compound	space group	case	observed	theory	remark	result
La$_{2}$ScAlO$_{6}$	P2$_{1}$/c	-	-	DFT (PBEsol)	-	incompressibility 176 GPa
CaIn$_{2}$	P6$_{3}$/mmc	+0.5% biaxial strain in the (10-10) plane	-	PBE+D3(BJ)	-	calculated bandgap energy 0.00 eV
NaBiZr$_{2}$O$_{6}$	P4/mmm	-	-	DFT (PBEsol)	-	atomic volume 13.8 Å³ per atom
TaSi	Cmmm	-	-	LAK	doubtful: it includes the strain energy of another functional's geometry	formation energy -0.13 eV/atom
Ga$_{3}$PAs$_{2}$	P3m1	-	-	DFT (PBE)	-	hole eff. mass (directional harmonic avg.) 0.083 mₑ; G$_{VRH}$ 42.71 GPa; Hill-averaged Young's modulus 105.8 GPa; single-crystal elastic constant C11 131.4 GPa; single-crystal elastic constant C12 39.50 GPa
VTaMoC$_{3}$	P3m1	-	-	SevenNet-l3i5 (machine-learned potential)	-	G$_{VRH}$ 112.0 GPa; Hill-averaged Young's modulus 299.6 GPa; single-crystal elastic constant C11 452.8 GPa; single-crystal elastic constant C12 235.3 GPa; single-crystal elastic constant C13 244.4 GPa; single-crystal elastic constant C33 407.1 GPa
Hf$_{3}$N$_{2}$O$_{3}$	Cmcm	-2.25% uniaxial strain along [100], other dimensions held	-	DFT (PBEsol)	doubtful	energy relative to the unstrained structure 7.520 meV atom⁻¹
Hf$_{3}$ZrO$_{8}$	Amm2	-	-	r2SCAN meta-GGA	-	lattice parameter along the a axis 3.572 Å; cell parameter along the b axis 7.141 Å; unit cell dimension c 10.37 Å; calculated density 9.471 g/cc; average nearest-neighbor distance ⟨d$_{NN}$⟩ 2.055 Å; d$_{min}$(Hf–first shell) 2.050 Å
Ta$_{3}$VC$_{4}$	Pm$\bar{3}$m	on the lattice of Hf3VC4	-	SevenNet-0 (machine-learned potential)	-	incompressibility 220 GPa
In$_{2}$Ga$_{5}$AlN$_{8}$	Cm	+4.5% biaxial strain in the (100) plane	-	DFT (PBEsol)	-	lattice parameter along the a axis 21.50 Å; cell parameter along the b axis 3.397 Å; unit cell dimension c 5.909 Å; calculated density 5.738 g/cc; average nearest-neighbor distance ⟨d$_{NN}$⟩ 1.977 Å; d$_{min}$(N–first shell) 1.919 Å
Li$_{3}$CuF$_{6}$	R$\bar{3}$	-	-	HSE06 hybrid DFT	-	net magnetization 0.20 μB per atom
rock-salt HfC	Fm-3m	+1.5% uniaxial strain along [001], other dimensions held	-	PBE+SOC	-	density of states within about 0.2 eV of the Fermi energy 0.138 states/eV per atom; energy relative to the unstrained structure 4.165 meV atom⁻¹; uniaxial stress (tension positive) 6.992 GPa
CdZnTi2O6	R3, No. 146	-	-	MACE-MPA-0 (machine-learned potential)	-	incompressibility 157 GPa
NaMgAs	P4/nmm	-2.25% biaxial strain in the (001) plane, other dimensions held	-	WC	-	calculated E$_{g}$ (direct) 1.101 eV
Mn$_{6}$GaGe	P4/mmm	-	-	PET-OMat-S (machine-learned potential)	-	lowest zone-center optical phonon frequency (negative if imaginary) 128.6 cm^-1
Cd6S2SeTe3	Cm	-	-	DFT (PBE)	-	calculated bandgap energy 0.62 eV
NbFeGe	Ima2	-	a = 7.194 Å (Guinier powder X-ray diffraction, on the paper's own axes)	DFT (PBE)	-	lattice parameter along the a axis 7.148 Å; cell parameter along the b axis 11.23 Å; unit cell dimension c 6.550 Å
GST (Ge$_{2}$Sb$_{2}$Te$_{5}$)	P1	-	Ge2Sb2Te5 (alloy, P-3m1): optical gap 0.5 eV (optical absorption edge)	PBEsol0	-	calculated bandgap energy 0.93 eV
Sn3SeTe2	C2/m	-0.8% uniaxial strain along [010]	-	r2SCAN meta-GGA	-	calculated bandgap energy 0.00 eV
ZrCo$_{6}$Ge$_{4}$Si$_{2}$	P$\bar{6}$m2	-	-	DFT (PBEsol)	-	density of states within about 0.4 eV of the Fermi energy 0.703 states/eV per atom
Mn$_{6}$AgAlC$_{2}$	P4/mmm	-	-	PET-OMat-S (machine-learned potential)	without LO-TO splitting	top zone-centre optical mode 670 cm^-1
Ba$_{2}$ZrSnO$_{6}$	P4/mmm	-	-	WC	-	atomic volume 14.3 Å³ per atom
magnesium silicon arsenide (MgSiAs$_{2}$)	R$\bar{3}$m	+3% biaxial strain in the (0001) plane	-	MACE-MPA-0 (machine-learned potential)	-	lowest zone-center optical phonon frequency (negative if imaginary) 112.7 cm^-1
wurtzite indium nitride	-	-	-	DFT (PBEsol)	-	lowest zone-center optical phonon frequency (negative if imaginary) 83.67 cm^-1
Al4Se3S	P3m1	-	-	PBE+D3(BJ)	-	lowest zone-center optical phonon frequency (negative if imaginary) 22.17 cm^-1; average high-frequency dielectric constant 6.538
TaNbCN	P-6	-	-	DFT (PBE)	-	atomic volume 11.9 Å³ per atom
K2WAgBr6	Fm-3m	at 1 GPa	-	PET-MAD-S 1.6 (machine-learned potential)	-	atomic volume 30.1 Å³ per atom
NiPt	P-3m1	-	Ni0.5Pt0.5 (alloy, Fm-3m): ordered moment 0.28 μB (for Ni, magnetic diffuse neutron scattering)	LAK	-	density of states within about 0.2 eV of the Fermi energy 0.782 states/eV per atom; average v$_{F}$ 4.035 10⁵ m/s; spin polarization P close to the Fermi level -53.23 %; maximum local spin moment 1.175 Bohr magnetons
zirconium germanate (ZrGeO$_{4}$)	Cmmm	-	-	DFT (PBE)	-	calculated density 5.497 g/cc; average nearest-neighbor distance ⟨d$_{NN}$⟩ 1.964 Å; lattice parameter along the a axis 6.601 Å; cell parameter along the b axis 6.751 Å; unit cell dimension c 3.089 Å; average distance from the Ge site to its 6 nearest neighbors 1.959 Å
1T-HfS2	P-3m1	-	band gap 1.7 eV	vdW-DF2	-	calculated bandgap energy 1.18 eV
Ca2NbPbO6	P4/mmm	-	-	MACE-MPA-0 (machine-learned potential)	-	lowest zone-center optical phonon frequency (negative if imaginary) -209.9 cm^-1
MgInP$_{2}$C$_{2}$	Pmm2	on the lattice of MgInB2C2	-	DFT (PBE)	-	calculated bandgap energy 0.00 eV